Calculated properties

| Crystal | Space group | Functional | Remark | Result | experiment |
|---|---|---|---|---|---|
| tetragonal AcAgF4 | P4/mmm | r2SCAN shifted to the HSE06 gap | - | direct absorption onset at α = 1 μm⁻¹ 6.14 eV; calculated E_onset − Eg 1.50 eV; direct absorption onset at α = 10 μm⁻¹ 7.61 eV; linear absorption coefficient (direct transitions, 589 nm) 0.00 per μm; maximum theoretical PV efficiency for a 0.5-micrometer-thick absorber (direct absorption only) 0.0 % | - |
| orthorhombic CaFeO3 | Imma | r2SCAN+U | - | Fe magnetic moment 3.48 μB | CaFeO3 (Pnma): ordered moment = 3.5 μB (for Fe, the larger of two Fe moments, in a spiral model, at 15 K, by neutron diffraction, on a powder) |
| Li3HoSb2 | P-3m1 | HSE06 | 4f levels left out | calculated smallest valence-to-conduction band separation at the same k-point 1.38 eV | - |
| tetragonal Sc2AsSe | P4/mmm | r2SCAN | - | distance between the nearest scandium and arsenic atoms 2.73 Å; distance between the nearest scandium and selenium atoms 2.73 Å | - |
| Ca2NiPoO6 | P21/c | r2SCAN+U | - | highest spin moment in any atom-centred sphere 1.67 μB; energy by which the best altermagnetic configuration is favored over the best non-altermagnetic one -1.8 meV per magnetic atom | - |
| Ga4Sb3As | I-42m | r2SCAN with spin–orbit coupling | - | band gap Eg including spin-orbit coupling (r2SCAN) 0.33 eV | GaAs0.25Sb0.75 (alloy, F-43m): band gap = 0.68 eV (polycrystal, 300 K, optical) |
| cubic Y4PS3 | Pm-3m | r2SCAN | - | real part ε1 of the complex permittivity for 633 nm light -3.6; imaginary part of the relative permittivity at 633 nm 1.4 | - |
| monoclinic KCON5 | P21/c | r2SCAN | - | Vzz at the O nucleus 25.4 ×10²¹ V/m²; asymmetry parameter of the electric field gradient at O 0.37; absolute value of the nuclear quadrupole coupling constant of oxygen 15.7 MHz; frequency of the uppermost O NQR line 4.60 MHz | - |
| trigonal RbGaHfBr6 | P-31c | r2SCAN+rVV10 | - | ΔE(VB1–VB2) 0.00 eV | - |
| La12Ga3N4 | Im-3m | r2SCAN+rVV10 | - | density 6.21 g/cm3 | - |
| rhombohedral K2Ni(CO3)2 | R-3m | r2SCAN+U | - | highest spin moment in any atom-centred sphere 1.76 μB | - |
| HP-KB3O5 | - | r2SCAN shifted to the HSE06 gap | - | long-wavelength index of refraction 1.58; optical dielectric constant 2.51; refractive index at 589 nm 1.59; optical anisotropy Δn in the long-wavelength limit 0.066; optical anisotropy Δn (589 nm) 0.067; Abbe number (νd) 94 | - |